Compound, Space group, Case, observed, Functional, Remark, Result
BeB2 (beryllium boride), P6_3/mmc, -, -, DFT-PBE, -, Young's modulus 435 GPa
MgNiGa2 intermetallic, Cmcm, -, -, DFT-r2SCAN, -, formation energy per atom -0.3 eV per atom
LaMnC (lanthanum manganese carbide), P4_2/nnm, -, -, DFT-r2SCAN, -, magnetic moment 0.0 μB per atom
K3TaMn2P4 (potassium tantalum manganese phosphide), Cm, -, -, a study of an altermagnet's splitting in HSE06 (with r2SCAN+rVV10's k-mesh correction), -, average altermagnetic spin splitting (HSE06) 0.392 eV
RbRu3O6 (rubidium ruthenium oxide), Cmcm, -, -, r2SCAN+rVV10, -, maximum local magnetic moment 1.07 μB; magnetisation μ_0M 0.38 T; magnitude of the spin polarization at the Fermi level 100 %; energy by which FM order is favored over the best competing order 0.0 meV per magnetic atom
K2ZrSe3 (potassium zirconium selenide), C2/m, -, -, DFT-PBE, -, magnetic moment 0.0 μB per atom
LiMoO2 (lithium molybdenum oxide), P-1, -, -, r2SCAN+U, -, volume 9 Å³ per atom
SrCa2BiN (strontium calcium bismuth nitride), Pmma, -, -, DFT-r2SCAN, -, ρ_calc 5.18 g cm⁻³; energy above the convex hull of competing phases 12 meV atom⁻¹; cohesive energy of the solid 3.76 eV per atom
Ni4SeSi, I4/mmm, -, -, r2SCAN+rVV10, the magnetic order is undecided, maximum local magnetic moment 0.15 μB; magnetisation μ_0M 0.03 T; magnitude of the spin polarization at the Fermi level 2 %; energy by which FM order is favored over the best competing order 1.2 meV per magnetic atom
CsO3Se, P2_1/m, -, -, diffusion Monte Carlo on cohesion (with LDA's fixed nodes), -, diffusion Monte Carlo cohesive energy 3.54 eV per atom
Li2O5Si2, Ccc2, -, "Young's modulus = 122 GPa (polycrystal, 295 K, ultrasonic resonance); Li2O5Si2 (amorphous): shear modulus = 30 GPa", DFT-r2SCAN, -, shear modulus μ 53 GPa; Young's modulus 130 GPa
BaMnBeAs2 (barium manganese beryllium arsenide), P4/nmm, transition: Néel, -, "r2SCAN+rVV10 fit to orders, mean field", -, mean-field Néel temperature T_N from energy mapping 1510 K
BaGdCo2O5 (barium gadolinium cobalt oxide), P4/mmm, -, -, DFT-r2SCAN, -, volume 13 Å³ per atom
Mo2MnRu4Sn, P4/mmm, -, -, DFT-r2SCAN, -, shear modulus μ 84 GPa; Young's modulus 224 GPa
As2Hg2IP, C2/c, -, -, r2SCAN+rVV10, -, magnetic moment 0.0 μB per atom
(C6O2Cl4)(Cl2), P-1, -, -, r2SCAN+D4, -, magnetic moment 0.0 μB per atom
Mn2O3, R-3, "u: 6.8, double counting: following, kelvin: 600", -, PBEsol+DMFT at 600 K with U = 6.8 eV and no U on the anions, -, share of the density of states projected onto magnetic ions at the poorer gap edge in dynamical mean-field theory (0 if there is no gap or a wide band sets it) 40 %
NaLaS2 (sodium lanthanum sulfide), R3m, -, -, DFT-HSE06, -, calculated E_gap 3.4 eV
F3HSi, R3m, -, -, "CCSD(T) on pairs of molecules (with Hartree-Fock, MP2 and D4 for the rest)", -, E_latt from CCSD(T) 28.7 kJ mol⁻¹
hexagonal BH4Li, -, -, BH4Li (Pnma): density = 0.666 g/cm³, DFT-r2SCAN, -, ρ_calc 0.66 g cm⁻³; energy above the convex hull of competing phases 35 meV atom⁻¹; cohesive energy of the solid 3.19 eV per atom
La7Ir2P6 (lanthanum iridium phosphide), P-3m1, -, -, DFT-PBEsol, -, volume 26 Å³ per atom
MnSn2Te3 (manganese tin telluride), P4/nmm, -, -, r2SCAN+rVV10, -, maximum local magnetic moment 4.22 μB; magnetisation μ_0M 0.00 T; energy by which FM order is favored over the best competing order -305 meV per magnetic atom
Co3H (cobalt hydride), Immm, -, -, DFT-r2SCAN, -, ρ_calc 8.66 g cm⁻³; energy above the convex hull of competing phases 91 meV atom⁻¹; cohesive energy of the solid 4.04 eV per atom; density of states at the Fermi level 0.77 per eV per atom
VMoCr2Ge (vanadium molybdenum chromium germanide), R3m, -, -, DFT-r2SCAN, -, ρ_calc 7.95 g cm⁻³; cohesive energy of the solid 4.35 eV per atom; density of states at the Fermi level 0.052 per eV per atom
γ′-Fe4N, Pm-3m, -, Fe4N (P-43m): volume = 10.89 Å³/atom (diffraction), DFT-PBE, -, volume 11 Å³ per atom
MoCoP (molybdenum cobalt phosphide), P-62m, -, -, DFT-r2SCAN, -, ρ_calc 8.60 g cm⁻³; cohesive energy of the solid 5.13 eV per atom; density of states at the Fermi level 0.514 per eV per atom
Li2ZrF6, P-31m, -, -, DFT-r2SCAN, -, magnetic moment 0.0 μB per atom
CI2Y2, R-3m, -, -, r2SCAN+rVV10, -, ρ_calc 5.47 g cm⁻³; energy above the convex hull of competing phases -12 meV atom⁻¹; cohesive energy of the solid 5.07 eV per atom
normal spinel Mg2O4Ti, Fd-3m, -, -, DD-r2SCANH, -, calculated E_gap 7.7 eV
Na2Ac2V3O10 (sodium actinium vanadium oxide), I4mm, -, -, r2SCAN+U, -, ρ_calc 6.48 g cm⁻³; energy above the convex hull of competing phases 67 meV atom⁻¹; density of states at the Fermi level 0.13 per eV per atom
As2PU3, P-3m1, -, -, DFT-r2SCAN, -, volume 25 Å³ per atom
Na2ZrS3 (sodium zirconium sulfide), C2/m, -, -, rev-vdW-DF2, -, formation energy per atom -1.5 eV per atom